{"compound": "MgHfNi₄", "space_group": "#216", "method": "r2SCAN meta-GGA", "average volume per atom [Å³/atom]": 13.0}
{"compound": "EuCuSF", "space_group": "#129", "method": "HSE06 hybrid DFT", "average volume per atom [Å³/atom]": 16.9, "expt.": "volume = 16.85 Å³/atom (diffraction)"}
{"compound": "NbPtGa", "space_group": "F-43m", "method": "PET-OMat-S (machine-learned potential)", "average volume per atom [Å³/atom]": 18.7}
{"compound": "α-PtO2", "space_group": "P-3m1", "method": "PET-MAD-S 1.6+D3(BJ) (machine-learned potential)", "average volume per atom [Å³/atom]": 11.4}
{"compound": "BaCd₂O₃", "space_group": "#71", "method": "AM05", "average volume per atom [Å³/atom]": 15.5}
{"compound": "SrNiSeO₆", "space_group": "#149", "system": "at p = 6 GPa", "method": "SG4", "average volume per atom [Å³/atom]": 11.7}
{"compound": "LaPd₂Au₄", "space_group": "#139", "method": "r2SCAN+SOC", "average volume per atom [Å³/atom]": 19.1}
{"compound": "2H-WS₂", "space_group": "#194", "method": "r2SCAN+rVV10", "average volume per atom [Å³/atom]": 18.1, "expt.": "volume = 17.68 Å³/atom (diffraction)"}
{"compound": "TaMo₃Se₇Te", "space_group": "#156", "system": "at p = 1.5 GPa", "method": "rVV10", "average volume per atom [Å³/atom]": 21.6}
{"compound": "Zn2In", "space_group": "Pmmn", "method": "DFT-LDA", "average volume per atom [Å³/atom]": 18.0}
{"compound": "BrF5", "space_group": "Cmc21", "system": "at 3 GPa", "method": "HSE06+D3(BJ)", "average volume per atom [Å³/atom]": 13.3}
{"compound": "TiSe₂", "space_group": "#62", "method": "r2SCAN meta-GGA", "remark": "doubtful: it relaxed to a cell whose proportions differ from the given one's by over 8%", "average volume per atom [Å³/atom]": 19.3, "expt.": "TiSe2 (P-3m1): volume = 21.80 Å³/atom (diffraction)"}
{"compound": "BaCa3Te4", "space_group": "Cmmm", "method": "r2SCAN+rVV10", "average volume per atom [Å³/atom]": 34.8}
{"compound": "Na₂Mg₂PSb", "space_group": "#99", "method": "DFT (PBEsol)", "average volume per atom [Å³/atom]": 24.0}
{"compound": "AuH4WNS4", "space_group": "I-4", "method": "DFT-LDA", "average volume per atom [Å³/atom]": 15.1}
{"compound": "ZrRhCoAl", "space_group": "#216", "method": "r2SCAN meta-GGA", "remark": "not the ground state", "average volume per atom [Å³/atom]": 14.9}